How well do first-principles methods describe K3Sn5Cl3F10 (Cmcm)?

Volume
- lab: 20.22 Å³/atom (173 K, diffraction)
- calculated, r2SCAN+rVV10: 19.57 Å³/atom